DFT results

Co9Pd5 [P3m1] was studied in EAM (force field), where its bulk modulus B equals 178 GPa.
A neutral Si vacancy in beta-cristobalite silica [I-42d] (24 atoms/cell) was studied in PBEsol, where its net magnetic moment of the simulation cell (spin only) equals 3.999 μB and its maximum local spin moment equals 0.719 μB.
Neutral antisite Se on the Sb sublattice (site 2 of 3) in BiSb3SeTe5 [Cm] (30 atoms/cell) was studied in rSCAN, where its theoretical energy of the lowest unoccupied state relative to the highest occupied state equals 0.000 eV.
A sheet of ordered W0.5Mo0.5S1.5Se0.5 [Cm] (1L) was studied in PBE (remark: doubtful), where its ionisation energy equals 5.89 eV.
Experiment gives ZrO2 (monoclinic, P21/c) a mean surface energy of 2.9 J/m² (surface enthalpy, hydrated surface, averaged over facets, calorimetry on nanoparticles). Within MACE-MPA-0 (machine-learned potential), a (010) slab of ferroelectric orthorhombic zirconia (5.1-Å-thick slab) is found to have a surface energy γ of 1.22 J m-2.
Within HSE06@PBE, ordered Ge0.5Sn0.25Si0.25O2 [Immm] is found to have a theoretical band gap of 3.78 eV.
In experiments on undoped SiC (6-layer polytype, P63mc), the band gap is 3.02 eV (an indirect gap, less the exciton's binding energy, at 4.2 K, by photoluminescence). A N dopant on a C site (site 1 of 2) in silicon carbide [Cmc21] (6.25% N doping, -1% biaxial strain in the (10-10) plane) was studied in PBEsol, where its theoretical widest band gap in the vicinity of the Fermi level equals 1.693 eV and its theoretical energy of the lowest unoccupied state relative to the highest occupied state equals 0.000 eV.
A neutral native S interstitial in NbTaPdS6 [Cm] (27 atoms/cell) was studied in PBE+D3(BJ), where its average DOS within approximately ±0.4 eV of the Fermi level equals 0.199 states/eV per atom.